Calculated properties

Tl3Si26 (R3m); r2SCAN+rVV10; heat of formation: 0.04 eV atom⁻¹
Li2PbO3 (C2/m); DFT (r2SCAN); heat of formation: -1.57 eV atom⁻¹
ZrMo3N6 (P6_3/mcm); DFT (PBEsol); heat of formation: -0.81 eV atom⁻¹
BaSiC3 (P6_3/mmc); DFT (r2SCAN); heat of formation: -0.24 eV atom⁻¹
MgZrHgB3 (P-3m1); DFT (r2SCAN); heat of formation: -0.58 eV atom⁻¹
Zr8N9 (P-3m1); DFT (r2SCAN); heat of formation: -1.77 eV atom⁻¹
In3TaO7 (P-1); DFT (r2SCAN); heat of formation: -2.18 eV atom⁻¹
Li5Ni3N3 (P-62m); DFT (r2SCAN); heat of formation: -0.41 eV atom⁻¹
LiF (Pnma); DFT (r2SCAN); heat of formation: -3.08 eV atom⁻¹; vs experiment: LiF (Fm-3m): formation enthalpy = -612 kJ/mol (standard enthalpy)
B3 beryllium sulfide; hybrid DFT (HSE06); heat of formation: -1.20 eV atom⁻¹; vs experiment: formation enthalpy = -233 kJ/mol (298 K, thermochemical tables)
ZnHfZrN3 (R3m); DFT (r2SCAN); heat of formation: -1.35 eV atom⁻¹
SmBiO3 (Ibca), without spin polarization; DFT (r2SCAN); heat of formation: -2.46 eV atom⁻¹
Er3Ru2GaGe2 (C2/m); DFT (r2SCAN); heat of formation: -0.81 eV atom⁻¹
2H-vanadium diselenide; r2SCAN+D4; heat of formation: -0.85 eV atom⁻¹
La6SiTe5 (P-3m1); r2SCAN+D4; heat of formation: -1.69 eV atom⁻¹
CuBe2AlTe4 (I-4); r2SCAN+rVV10; heat of formation: -0.42 eV atom⁻¹
Sc4Zr9S24 (C2/m); r2SCAN+rVV10; heat of formation: -1.90 eV atom⁻¹
WMoSe2S2 (P3m1); r2SCAN+rVV10; heat of formation: -0.81 eV atom⁻¹
Zn2BeS3 (Cc); r2SCAN+rVV10; heat of formation: -1.05 eV atom⁻¹
NaYMgGe2Se6 (P312); r2SCAN+rVV10; heat of formation: -1.10 eV atom⁻¹
NiZr8As4Te8 (R-3m); DFT (r2SCAN); heat of formation: -1.10 eV atom⁻¹
SrLa2O4 (R-3m); r2SCAN+rVV10; heat of formation: -3.52 eV atom⁻¹
Ba2Sr2ZrW3O6N6 (Amm2); r2SCAN+rVV10; heat of formation: -2.12 eV atom⁻¹
Sr2CoTaO6 (Cm); DFT (r2SCAN); heat of formation: -2.80 eV atom⁻¹
Bi15CuTi15MoO56 (C2); DFT (r2SCAN); heat of formation: -2.37 eV atom⁻¹
MoTeO6 (P2_1/c); r2SCAN+U; heat of formation: -1.46 eV atom⁻¹
TmTi31C32 (Cm); DFT (r2SCAN); heat of formation: -0.87 eV atom⁻¹
Ag15CdMnIn15Se16S16 (P2); r2SCAN+rVV10; heat of formation: -0.54 eV atom⁻¹
alpha-pentatantalum trisilicide (I4/mcm); DFT (r2SCAN); heat of formation: -0.62 eV atom⁻¹; vs experiment: formation enthalpy = -74.7 kcal/mol (298 K)
In3SbS6 (P2_1/m); HSEsol; heat of formation: -0.56 eV atom⁻¹
CoAu4Al4 (Cmmm); DFT (r2SCAN); heat of formation: -0.33 eV atom⁻¹
Ti16Ge8O47Te (P1); hybrid DFT (HSE06); heat of formation: -2.61 eV atom⁻¹